DFT results

MoP in I4_1md by GGA-PBE (remark: without LO-TO splitting) => highest-frequency Γ mode without LO–TO splitting 426 1/cm; vs measured: MoP (P-6m2): highest zone-centre phonon = 409 cm⁻¹ (single crystal, Raman at room temperature)
KMgAs in P4/nmm by DFT-LDA => harmonic average of the effective mass of holes over crystal directions 0.592 m_e
hexagonal Na3P, (0001) biaxial strain, ε = +2% by PBEsol+D3(BJ) => ΔE vs. the undeformed cell 4.338 meV atom⁻¹, ⟨σ_∥⟩ (tension positive) 1.551 GPa
α-GeTe in R3m by r2SCAN meta-GGA => calculated E_g^dir 0.848 eV
BAs in F-43m, lattice parameters set to BP values by HSE06@PBE => calculated band gap E_g 1.7 eV; vs measured: unstrained BAs (cubic (zinc blende), F-43m): band gap = 1.82 eV (single crystal, 300 K, UV-visible absorption)
gamma-TiCu, (001) biaxial strain, ε = +3% by EAM (force field) => volume per atom 15 A^3/atom; vs measured: unstrained TiCu (P4/nmm): volume = 14.22 Å³/atom (diffraction)
α-Ti, (0001) biaxial strain, ε = +1.5% by r2SCAN meta-GGA => N(E) within ~0.2 eV of E_F 0.913 states/eV per atom, ⟨v_F⟩ 3.169 10⁵ m/s, unscreened plasma energy averaged over polarisation directions 3.956 eV, ħω_p,ab 3.964 eV, ħω_p,c 3.940 eV, mean ρ_0 × λ over crystal directions 11.85 10⁻¹⁶ Ω m²; vs measured: unstrained Ti (P63/mmc): plasma energy = 2.52 eV (Drude fit by eye to infrared optical constants)
GaBAs2 in P-4m2, (001) biaxial strain, ε = +2.4% by HSE06 hybrid DFT => calculated band gap E_g 1.4 eV
TaAs2 in I4/mmm by GGA-PBEsol => N(E) within ~0.2 eV of E_F 0.439 states/eV per atom, ⟨v_F⟩ 9.001 10⁵ m/s, isotropic shear modulus μ (Hill approximation) 92.04 GPa, Young's modulus (Voigt–Reuss–Hill average) 231.5 GPa, elastic stiffness coefficient c11 273.0 GPa, elastic stiffness coefficient c12 121.2 GPa
TiSiC2 in P3m1 by AM05 => calculated E_g^dir 1.039 eV
BeZnSeTe in P3m1 by DFT-LDA => lowest Γ-point phonon frequency excluding acoustic modes (imaginary reported as negative) 59.97 1/cm
rock salt LaP in Fm-3m by GGA-PBEsol => incompressibility 78 GPa; vs measured: bulk modulus = 67 GPa
ordered In0.5Al0.5P in P3m1 by GGA-PBE => calculated band gap E_g 1.5 eV; vs measured: In0.5Al0.5P (zincblende random alloy, F-43m): smallest direct gap = 2.6 eV (film, low-temperature optical absorption)
purple plague (AuAl2), (110) biaxial strain, ε = -0.8% by GGA-PBEsol => N(E) within ~0.2 eV of E_F 0.301 states/eV per atom, ⟨v_F⟩ 10.78 10⁵ m/s, unscreened plasma energy averaged over polarisation directions 7.648 eV, mean ρ_0 × λ over crystal directions 10.06 10⁻¹⁶ Ω m², ΔE vs. the undeformed cell 1.056 meV atom⁻¹, ⟨σ_∥⟩ (tension positive) -1.294 GPa
TeSe3 in R-3c by r²SCAN+D4 => N(E) within ~0.2 eV of E_F 0.464 states/eV per atom
fcc Ca in Fm-3m, -4.5% biaxial strain in the (001) plane by PET-OMAD-S (machine-learned potential) => volume per atom 39 A^3/atom; vs measured: unstrained Ca (Fm-3m): volume = 43.63 Å³/atom (299 K, diffraction)
AgAl in P-3m1 by DFT-LDA (remark: doubtful) => N(E) within ~0.2 eV of E_F 0.243 states/eV per atom
beta-cristobalite SiO2 in I-42d by mBJ => CBM effective mass 0.65 m_e; vs measured: SiO2 (amorphous): electron mass = 0.5 m_e (film, tunnelling effective mass, thermally grown thin oxide, Fowler-Nordheim tunnelling)
PbHgO2 in R-3m, lattice parameters set to BaHgO2 values by DFT-LDA => calculated band gap E_g 1.5 eV
fergusonite LaNbO4 in C2/c by PET-OMAD-S (machine-learned potential) => volume per atom 14 A^3/atom; vs measured: volume = 13.95 Å³/atom (diffraction)
face-centered cubic Li by GGA-PBE => volume per atom 20 A^3/atom; vs measured: volume = 21.35 Å³/atom (diffraction)
CsCl-type MgTl by GGA-PBEsol (remark: without LO-TO splitting) => highest-frequency Γ mode without LO–TO splitting 151 1/cm
LiBeAs in P4/nmm by PET-OMAD-S (machine-learned potential) => incompressibility 54 GPa
B2 ZrRu, under 8 GPa pressure by GGA-PBEsol => cell parameter a 3.192 Å, density 9.820 g/cm³, average nearest-neighbour interatomic distance 2.764 Å, min. Zr–1NN distance 2.764 Å, longest Zr–neighbour distance in the first coordination sphere 2.764 Å, (V − V_0)/V_0 -3.665 %; vs measured: ZrRu (Pm-3m) at ambient pressure: a = 3.253 Å (diffraction)